MnZnGa (21-30) surface (P6_3/mmc)
functional: r²SCAN
specific surface energy: 1.05 J m-2

Na2LiP (10-10) surface (P6_3/mmc)
functional: r2SCAN+rVV10
specific surface energy: 0.48 J m-2

BaSr2MgSi2O8 (P-3m1)
functional: r²SCAN
shear modulus G: 70 GPa
E-modulus: 173 GPa

HfZr2 (P6/mmm)
functional: r²SCAN
computed energy band gap: 0.00 eV
measured: HfZr2 (phase not stated): band gap = 0 eV (a metal, no gap)

CaPtSb (Pnma)
functional: r2SCAN+rVV10
V/N: 22.0 Å3/atom

cubic perovskite SrMnO3
functional: r2SCAN+U
computed energy band gap: 0.83 eV
measured: SrMnO3 (4H hexagonal perovskite, P63/mmc): band gap = 2.5 eV (film, UV-Vis transmission)

ZrMoN2 (Pnma)
functional: r²SCAN
V/N: 11.0 Å3/atom

Sr3Au8 (Immm)
functional: r²SCAN
formation energy from the elements: -0.65 eV per atom

GdNi2Ga (Pnma), double counting: fixed, bands: pbesol, kelvin: 600
functional: PBEsol+DMFT at 600 K with a fixed double counting, paramagnetic
gap in the paramagnetic DMFT spectral function: 0.0 eV
DMFT mass enhancement: 1.18
Sommerfeld parameter γ per f.u. in dynamical mean-field theory (DMFT): 7.4 mJ/(mol K²)
largest long-lived local moment along one axis in paramagnetic DMFT: 0.04 Bohr magnetons
highest DMFT-calculated instantaneous local moment along the quantization axis: 0.99 Bohr magnetons

CNS2F5 (P-1)
functional: diffusion Monte Carlo on cohesion (with LDA's fixed nodes)
DMC atomization energy per atom: 3.43 eV per atom

Ba2InNbO6 (Fm-3m)
functional: DD-r2SCANH with spin-orbit coupling
minimum direct energy gap less the fundamental gap with the dielectric-dependent hybrid DD-r²SCANH: 0.06 eV

orthorhombic Ni3Sb
functional: PBEsol+DMFT at 600 K with a fixed double counting, paramagnetic
gap in the paramagnetic DMFT spectral function: 0.0 eV
DMFT mass enhancement: 1.47
Sommerfeld parameter γ per f.u. in dynamical mean-field theory (DMFT): 9.8 mJ/(mol K²)
highest DMFT-calculated instantaneous local moment along the quantization axis: 0.97 Bohr magnetons
largest long-lived local moment along one axis in paramagnetic DMFT: 0.09 Bohr magnetons